r²SCAN+U gives CrRuO4 in P2/c a compression modulus of 221 GPa.
HSE06 gives Rb3Cu2Br3Cl6 in R-3c, No. 167 a calculated minimum direct band gap of 1.53 eV.
derived from VASP (r²SCAN) and from the RPA on formation and cohesion (on r²SCAN's orbitals) gives chalcopyrite zinc silicon nitride a discrepancy in energy of formation between the random-phase approximation and the exchange-correlation functional of 0.03 eV/atom.
r2SCAN gives Zr3Fe3Ga2Si in P-62m a G of 73 GPa and an E-modulus of 184 GPa.
r2SCAN predicts that silver orthovanadate (Ag3VO4) in R3m, No. 160 has an ε_∞ (r2SCAN) of 5.40.
r2SCAN gives Ru2CuSn in Pma2, No. 28 (remark: the magnetic order is undecided) a largest local moment of 0.27 μB, a saturation magnetic polarisation J_s of 0.01 T, an absolute DOS spin polarization at E_F of 0.00 % and a FM stabilisation energy against the most favourable competing order of 1 meV per magnetic atom.
r2SCAN gives Mn2TiO6 in P42/mnm, No. 136 (remark: not an altermagnet) a transport spin polarization for the optimal current direction of 0.00 %, a maximum altermagnetic splitting ΔE_max of 0.00 eV and an average altermagnetic (AM) splitting of opposite-spin bands of 0.000 eV.
r2SCAN predicts that CoMnN2 in I-42d has a G of 59 GPa and an E-modulus of 157 GPa.
r2SCAN gives a (112) slab of zirconium monotelluride (ZrTe) in I41md, No. 109 an E_surf of 1.1 J m-2.
r²SCAN+rVV10 predicts that Ti3Sb4 in I-43d, No. 220 has a calculated bandgap energy of 0.0 eV.
r2SCAN predicts that HfAl3Si in Pbcm, No. 57 has a volume per atom of 17 Å³ per atom.
r²SCAN+rVV10 gives Bi2SO5 in P-1, No. 2 a formation energy from the elements of -1.5 eV/atom.
r2SCAN predicts that Nd3Mn3Fe8B4 in P6/mmm, No. 191 (remark: 4f moments left out) has a total magnetic moment per atom of 1.4 μB per atom.
r2SCAN predicts that Zr4W2Re7 in R-3m, No. 166 has a compression modulus of 265 GPa.
r2SCAN predicts that VBeSi4 in I4/mcm, No. 140 has a total magnetic moment per atom of 0.0 μB per atom.
r2SCAN predicts that ZrNb3Fe8 in P-4m2, No. 115 has a FM stabilisation energy against the most favourable competing order of 48 meV per magnetic atom.
r2SCAN predicts that Ca3ScAlSb4 in P-43n has a calculated bandgap energy of 0.3 eV.
r2SCAN gives the BeZnP2(021) surface in Cmcm, No. 63 a vacuum work function of 5.0 eV.
r2SCAN gives MnAl2 in I41/amd, No. 141 a volume per atom of 14 Å³ per atom.
r²SCAN+rVV10 predicts that cubic GeTe in Fm-3m has a volume per atom of 26 Å³ per atom. As measured, it has a volume of 26.81 Å³/atom (diffraction).
r2SCAN predicts that LaAgRuO4 in Pmc21, No. 26 has a volume per atom of 15 Å³ per atom.
r²SCAN+rVV10 gives SiB2O5 in Ama2, No. 40 a total magnetic moment per atom of 0.0 μB per atom.
r²SCAN+DMFT on the frontier bands at 600 K, paramagnetic gives layered perovskite Sr2VO4 (bands: r2scan, kelvin: 600) a long-lived local moment along one axis from paramagnetic DMFT on the frontier bands of 1 μB.
r²SCAN+rVV10 gives AgCo2InTe6 in P1, No. 1 a volume per atom of 26 Å³ per atom.